The (041) surface of LaReBeB3 (space group Pbam) was studied in r²SCAN, where its surface energy σ equals 2.00 J m-2.
Hf5Ti2N8 (space group Immm) was studied in r²SCAN, where its formation energy equals -1.88 eV per atom.
Sr4Zr3O10 (space group Pbca) was studied in r²SCAN, where its mass per unit volume equals 5.27 g cm⁻³, its energy relative to competing phases equals 5 meV atom⁻¹ and its E_coh equals 6.61 eV per atom.
Ni3Sb(001) (space group P-4m2) (slab: large) was studied in r²SCAN, where its r²SCAN adsorption energy of F equals 0.45 eV.
In experiments on Co2MnSn (Fm-3m), the formation enthalpy is -62.5 kJ/mol (give or take 0.029, at 298 K, by direct synthesis calorimetry). Within r²SCAN, L21 Co2MnSn is found to have a formation energy of -0.13 eV per atom.
Within r²SCAN, ordered In0.75Ga0.25N (space group I-42m) is found to have a formation energy of -0.20 eV per atom.
La3AsTe3 (space group Pnma) was studied in HSE, where its calculated minimum direct band gap equals 0.58 eV.
ordered Ga0.5Al0.5N(010) (space group Pmc2_1) was studied in r²SCAN, where its surface energy σ equals 1.93 J m-2.
BaTi2AlO (space group P4/nmm) was studied in r²SCAN, for its lowest face, where its γ_s equals 0.22 J m-2 and its Φ equals 2.41 eV.
Within HSE, GeSi5 (space group C2) is found to have a calculated minimum direct band gap of 2.49 eV and a calculated SOC-corrected band gap of 2.01 eV.
Cu6PtO8 (space group C2/m) was studied in r²SCAN, where its average volume per atom equals 12.1 Å3/atom.
GdScAl2O6 (space group Pmc21) was studied in r²SCAN, where its maximum magnetic moment on an individual atom equals 6.84 μ_B, its magnetization equals 0.00 T and its energy gain of the FM state over the most stable alternative spin configuration equals -2 meV per magnetic atom.
Within r²SCAN+rVV10, the (141) surface plane of cesium perrhenate (CsReO4) (space group Pbcn) is found to have a surface energy σ of 0.23 J m-2.
Hf2TiGeO8 (space group I-4) was studied in r²SCAN+rVV10, where its electron density-of-states effective mass equals 5.63 m0, its DOS effective mass m_d* for holes equals 4.13 m0, its minimum energy separation to the next conduction band for states near the CBM equals 0.61 eV, its minimum directional electron effective mass equals 1.98 m0, its energy separation between the CBM and the opposite-spin conduction band edge equals 0.00 eV and its energy separation to the next conduction band at the CBM equals 0.84 eV.
Within r²SCAN, Fe6SiSb3 (space group P63/m) is found to have a formation energy of 0.04 eV per atom.
Within RPBE, Mg4Rh5Hg2(001) (space group I4/mmm) is found to have a DFT (RPBE) adsorption energy for Cl* of -0.12 eV.